Q: What does r2SCAN meta-GGA give for LaGa$_{6}$ (Pm$\bar{3}$m)?
A: The heat of formation is 0.18 eV atom⁻¹.

Task: estimate the DFT (PBEsol) result for NaCl-type LaS (-2% biaxial strain in the (001) plane).
Answer: phonon contribution to the basal-plane electrical resistivity at room temperature 12.28 μΩ cm, phonon-induced electrical resistivity in the c direction at room temperature 14.63 μΩ cm, EPC constant λ 0.359 and mean free path l$_{e}$ of conduction electrons at room temperature 8.798 nm
As measured, unstrained LaS (Fm-3m) has a resistivity of 25 μΩ cm (295 K). As measured, unstrained LaS (NaCl type, Fm-3m) has a resistivity of 30 μΩ cm.

Task: estimate the DFT (PBEsol) result for rutile RuO$_{2}$ (+0.5% uniaxial strain along [001]).
Answer: resistivity ρ at 300 K 37.8 μΩ cm
When unstrained RuO2 (P42/mnm) is measured, the resistivity is 35.2 μΩ cm (295 K).

Task: estimate the PET-MAD-S 1.6 (machine-learned potential) result for zinc-blende BP (F$\bar{4}$3m).
Answer: average κ$_{L}$ at room temperature 452.7 W/(m K) and isotopically pure lattice thermal conductivity κ$_{pure}$ at room temperature, averaged over x, y and z 498.9 W/(m K)
Experimentally, it has a thermal conductivity of 4.6 W/(cm K) (zincblende).

Task: estimate the r2SCAN meta-GGA result for Ba$_{3}$Sr$_{5}$ (I4/mmm).
Answer: mixing energy relative to Sr and Ba in the Fm$\bar{3}$m structure 0.477 meV per atom

Task: estimate the DFT (PBEsol) result for Nb$_{2}$TaRu$_{3}$ (P4/mmm).
Answer: bulk modulus K 254 GPa

Task: estimate the revPBE result for GaAlSb2 (R-3m).
Answer: density of states N(E) averaged over approximately E$_{F}$ ± 0.2 eV 0.530 states/eV per atom and ⟨v$_{F}$⟩ 8.889 10⁵ m/s

Q: What does optB86b-vdW give for beta-LiAl?
A: The density of states N(E) averaged over approximately E$_{F}$ ± 0.2 eV is 0.170 states/eV per atom, the ⟨v$_{F}$⟩ is 5.320 10⁵ m/s, the shear modulus (VRH average) is 34.23 GPa, the Young's modulus (Voigt–Reuss–Hill average) is 83.05 GPa, the single-crystal elastic constant C11 is 70.50 GPa and the single-crystal elastic constant C12 is 37.09 GPa.

Q: What does r2SCAN meta-GGA give for BeZnS$_{2}$ (P3m1)?
A: The calculated E$_{g}$ is 3.57 eV.

Q: What does DFT (PBEsol) give for CoCuAl2 (Fm-3m)?
A: The resistivity ρ at 300 K is 9.9 μΩ cm.

Task: estimate the DFT (PBE) result for NbSiAs (P4/nmm) (-2.4% biaxial strain in the (001) plane).
Answer: V/N 15.8 Å³ per atom
Experimentally, unstrained NbSiAs (P4/nmm) has a volume of 16.04 Å³/atom (diffraction).

Q: What does HSE06 hybrid DFT give for sphalerite (ZnS) (-2.4% uniaxial strain along [111], other dimensions held)?
A: The calculated minimum direct band gap is 3.488 eV.
When unstrained ZnS (sphalerite, F-43m) is measured, the band gap is 3.6 eV (at Γ).

Task: estimate the DFT (PBEsol) result for GaAl$_{2}$N$_{2}$As (I$\bar{4}$m2).
Answer: V/N 14.1 Å³ per atom

Q: What does DFT (PBEsol) give for InGaN$_{2}$ (P$\bar{4}$m2) (+2% biaxial strain in the (110) plane)?
A: The unit cell dimension a is 3.331 angstrom, the c lattice constant is 4.882 angstrom, the crystal density is 6.524 g/cm^3, the average nearest-neighbor distance ⟨d$_{NN}$⟩ is 2.026 angstrom, the shortest Ga nearest-neighbour distance is 1.983 angstrom and the longest center-to-vertex distance in the Ga coordination polyhedron is 1.983 angstrom.

Q: What does HSE06@PBE give for RbYS$_{2}$ (R$\bar{3}$m)?
A: The calculated minimum direct band gap is 4.059 eV.

Task: estimate the modified Tersoff (force field) result for lonsdaleite Si (remark: without LO-TO splitting).
Answer: ω$_{max}$(Γ) 614 cm^-1
When it is measured, the highest zone-centre phonon is 516 cm⁻¹ (4-layer polytype, powder, Raman at room temperature).